Calculated properties

DFT-PBEsol run on HfSiC2 in R3m (remark: doubtful) finished: hole mass (harmonic mean over directions) = 1.256 m_e
DFT-PBE run on β-cristobalite SiO2 in I-42d finished: hole mass (harmonic mean over directions) = 3.271 m_e
DFT-PBEsol run on InLiO2 in I4_1/amd, +2% biaxial strain in the (001) plane, other dimensions held (remark: doubtful) finished: hole mass (harmonic mean over directions) = 1.484 m_e
DFT (LDA) run on cubic BAs in F-43m, +2.4% biaxial strain in the (001) plane, other dimensions held finished: hole mass (harmonic mean over directions) = 0.221 m_e
DFT-PBEsol run on 3C-GaP, -1% biaxial strain in the (001) plane finished: hole mass (harmonic mean over directions) = 0.209 m_e, shear modulus (Hill average) = 53.40 GPa, Young's modulus (Hill average) = 133.6 GPa, energy relative to the unstrained cell = 1.906 meV/atom, mean in-plane stress, positive in tension = -1.465 GPa; vs experiment: unstrained GaP (F-43m): hole mass 0.5 m_e (298 K), shear modulus 55.3 GPa (isotropic average of measured elastic constants), Young's modulus 140 GPa
mBJ run on HfOS in P213 finished: hole mass (harmonic mean over directions) = 0.700 m_e
DFT (LDA) run on NbLuO4 in I4_1/amd finished: hole mass (harmonic mean over directions) = 1.421 m_e
PW91 run on zinc blende ZnS finished: hole mass (harmonic mean over directions) = 0.363 m_e; vs experiment: hole mass 0.59 m_e (zincblende, 300 K)
AM05 run on zinc blende AlAs, -3.6% uniaxial strain along [110] finished: hole mass (harmonic mean over directions) = 0.234 m_e, energy relative to the unstrained cell = 10.49 meV/atom, uniaxial stress, positive in tension = -4.102 GPa
DFT (LDA) run on LaOF in R-3m, on the lattice of YOF finished: hole mass (harmonic mean over directions) = 2.010 m_e
DFT-PBE run on TiSiC2 in P-4m2 finished: hole mass (harmonic mean over directions) = 1.231 m_e
AM05 run on CdSb2O6 in P-31m (remark: doubtful) finished: hole mass (harmonic mean over directions) = 3.211 m_e
PBEsol+D3 run on zinc-blende CdTe in F-43m finished: hole mass (harmonic mean over directions) = 0.127 m_e; vs experiment: hole mass 0.66 m_e (zincblende)
DFT (r2SCAN) run on ZrSiC2 in P3m1 (remark: doubtful) finished: hole mass (harmonic mean over directions) = 0.430 m_e
DFT-PBEsol run on delafossite AlCuO2 in R-3m (remark: doubtful) finished: hole mass (harmonic mean over directions) = 2.551 m_e; vs experiment: hole mass 0.6 m_e (delafossite 3R, single crystal, in the basal plane, 300 K, ARPES)
DFT-PBEsol run on O3-RhNaO2 (remark: doubtful) finished: hole mass (harmonic mean over directions) = 4.139 m_e